According to r²SCAN+D3(BJ), rhodium substituting for silver (Rh_Ag) in orthorhombic AgAlO2 (on 1 of 8 sublattice sites) has a calculated widest band gap in the vicinity of the Fermi level of 0.215 eV and a calculated HOMO-LUMO energy gap ΔEHL of 0.081 eV. Experiment gives undoped AgAlO2 (Pna21) a band gap of 2.95 eV (powder).
At the vdW-DF3-opt1 level, lanthanum substituting for scandium (La_Sc) (site 2 of 2) in Sc2S3 [#70] (La doping level: 12.5%) shows a calculated widest band gap in the vicinity of the Fermi level of 1.033 eV and a calculated HOMO-LUMO energy gap ΔEHL of 1.033 eV. In the lab, undoped Sc2S3 (Fddd) shows a band gap of 2.8 eV.
According to HSE06, gallium substituting for silicon (Ga_Si) in BaCa2MgSi2O8 [#147] (on 1 of 6 sublattice sites) has a calculated widest band gap in the vicinity of the Fermi level of 5.660 eV, a calculated HOMO-LUMO energy gap ΔEHL of 0.844 eV, a net spin magnetic moment per cell of 1 μB and a largest local spin magnetic moment μ_spin of 0.617 μB.
According to r²SCAN0, tantalum substituting for nickel (Ta_Ni) in ilmenite NiTiO3 (on 1 of 8 sublattice sites) (remark: not the ground state) has a calculated widest band gap in the vicinity of the Fermi level of 3.482 eV, a calculated HOMO-LUMO energy gap ΔEHL of 0.000 eV, a net spin magnetic moment per cell of 11 μB and a largest local spin magnetic moment μ_spin of 1.757 μB.